Computed values

GGA-PBE run on AlRbTe2 (C2/c) finished: volume = 40.8 Å³/atom
RPBE against the same mixture run on BaSrZr2O6 (Imm2), compare: mixture finished: energy in RPBE above the mixture of its competing phases = 10 meV per atom
r²SCAN+rVV10 run on P8Cl (C2/m) finished: volume = 20.8 Å³/atom
r²SCAN+D4 run on AsI3 (P-1) finished: volume = 40.2 Å³/atom [measured: AsI3 (R-3): volume = 40.19 Å³/atom (diffraction)]
HSEsol run on ZrICl (Pnma) finished: volume = 27.8 Å³/atom
r2SCAN meta-GGA run on IrRb2O3 (P2_1/m) finished: volume = 23.9 Å³/atom
r2SCAN meta-GGA run on Ho4Tl2O9 (C2/m) finished: formation energy = -2.85 eV/atom
GGA-PBE run on NiPbF8 (P-1) finished: calculated least direct gap = 1.28 eV
GGA-PBE run on PbZr3 (Pm-3m) finished: density = 8.69 g/cm³, energy above competing phases = 14 meV/atom, cohesive energy = 5.54 eV/atom, states at Fermi level = 1.27 per eV per atom
r2SCAN meta-GGA run on Li3VO4 (P-43n) finished: calculated least direct gap = 3.88 eV [measured: Li3VO4 (Pmn21): optical gap = 3.87 eV (single crystal, UV-visible transmission edge)]
DD-r²SCANH with spin-orbit coupling run on Mg2ZnP2 (P3m1) finished: excess of the least direct gap over the band gap by DD-r2SCANH = 0.58 eV
r2SCAN meta-GGA run on Fe4K3S6 (C2/m) finished: formation energy = -0.97 eV/atom
r2SCAN meta-GGA run on NbGaO4 (I4_1md) finished: electronic permittivity by r2SCAN = 5.19
GGA-PBE run on ZrCs2F6 (Pn-3m) finished: formation energy = -3.35 eV/atom
r²SCAN+U run on VCa2O4 (Cmce) (remark: the magnetic order is undecided) finished: magnetic moment = 0.00 μB/atom
r²SCAN+D4 run on AuAgPS3 (C2) finished: volume = 21.9 Å³/atom
r²SCAN+rVV10 run on ThV2O6 (I4/mmm) finished: volume = 12.4 Å³/atom
HSE06 hybrid DFT run on Sr2MgO2Cl2 (I4/mmm) finished: calculated band gap = 5.41 eV
r2SCAN meta-GGA run on Zr2KAsTe2 (P6_3/mmc) finished: density = 5.59 g/cm³, energy above competing phases = -27 meV/atom, cohesive energy = 4.53 eV/atom, states at Fermi level = 0.31 per eV per atom
r²SCAN+U run on tavorite LiVPO4F finished: density = 3.27 g/cm³, energy above competing phases = -14 meV/atom
r²SCAN+rVV10 run on Rh2PtTe4 (R-3m) finished: formation energy = -0.29 eV/atom
r2SCAN meta-GGA run on WYN3 (P2_12_12_1) finished: calculated band gap = 1.08 eV
r²SCAN+rVV10 run on TcWK2O6 (Fm-3m) finished: volume = 12.0 Å³/atom
r²SCAN+U fit to orders, mean field run on WCrO4 (Cmmm) finished: mean-field Curie temperature by the fit to orders = 205 K
r²SCAN+U+rVV10 run on VI3 (P6_3/mcm) (remark: the magnetic order is undecided) finished: magnetic moment = 0.00 μB/atom [measured: VI3 (R-3): saturation moment per atom = 0.3 μB (magnetization)]
r2SCAN meta-GGA run on LiCaP (P63/mmc) finished: magnetic moment = 0.00 μB/atom
r2SCAN meta-GGA run on AgCoF3 (Imma) finished: formation energy = -1.81 eV/atom
HSEsol run on chalcopyrite InLiSe2 finished: volume = 25.5 Å³/atom
r²SCAN+U run on La3Mn2As2F7 (Imm2) finished: formation energy = -3.18 eV/atom
r²SCAN+U+rVV10 fit to orders, Monte Carlo run on MnBr2 (Pn-3m) finished: Néel temperature by the fit to orders = 86 K [measured: MnBr2 (P-3m1): Néel temperature = 2.16 K (heat capacity maximum)]
GGA-PBE run on SnMgLaI (P-3m1) finished: magnetic moment = 0.00 μB/atom
r²SCAN+U+rVV10 run on Mo2K3Cl9 (P6_3/m) finished: largest atomic moment = 2.04 μB, magnetisation = 0.00 T, lead of parallel spins over the best other order = -62 meV per magnetic atom